Calculated properties

## RbMgBi in P4/nmm, neutral Mg vacancy, 24-atom cell
r²SCAN+rVV10 results
remark: doubtful
net spin magnetization integrated over the cell: 0.222 μ_B
max. atomic spin moment m_s: 0.031 μ_B

## PbBiO₂Cl in P2₁/m, #11, Ge incorporated on the Bi sublattice (Ge_Bi), 1 in 8
vdW-DF-cx results
calculated electronic gap between occupied and empty levels: 0.805 eV

## GeBi₄Te₇ in P3̄m1, #164
r²SCAN+rVV10 results
cell parameter a: 4.362 Å
c-axis length: 24.27 Å
lab value: a = 4.348, c = 23.92 Å

## Ta₃B₂ in P4/mbm, #127
LDA results
electronic density of states near the Fermi level (within about 0.4 eV): 0.288 states/eV per atom

## Ti₃Ir₂Zn₃ (101̄0) surface in P6̄2m, #189, 12.0 Å film
MACE-MPA-0 (machine-learned potential) results
surface energy γ: 2.04 J/m2

## Hg₃Zn₂S₅ in Cm, #8, neutral Hg-on-Zn antisite defect (Hg_Zn) (site 1 of 2), 30-atom cell
MVS results
calculated widest band gap in the vicinity of the Fermi level: 1.130 eV
calculated electronic gap between occupied and empty levels: 1.130 eV

## Ti₄TaN₄ (100) surface in I4/m, #87, 6.6 Å film
HSE06 results
calculated energy gap: 0.00 eV

## Mg7In in P-6m2, Sn substituting for Mg (site 2 of 3), 2.38% Sn
PBEsol results
electronic density of states near the Fermi level (within about 0.4 eV): 0.424 states/eV per atom

## BaZn₂Sb₂ (010) surface in Pnma, #62, 4.5 Å film
PBEsol results
surface energy γ: 0.53 J/m2

## MoSi₂ (moly disilicide), slab model of the (101) surface, about 12 Å thick, with Al for the outermost Si
PBEsol results
mean nearest-neighbor separation: 2.560 Å
thickness d from the bottommost to the topmost atom: 10.87 Å
substituent–host nearest-neighbor distance in the film: 2.609 Å

## HfZrSeO₅ in Pm, #6
rev-vdW-DF2 results
cell volume per atom: 13.4 Å3/atom

## CoNi₃Cu₂ in P3m1, #156
r²SCAN+rVV10 results
remark: doubtful: it includes the strain energy of another functional's geometry
E_form: 0.02 eV per atom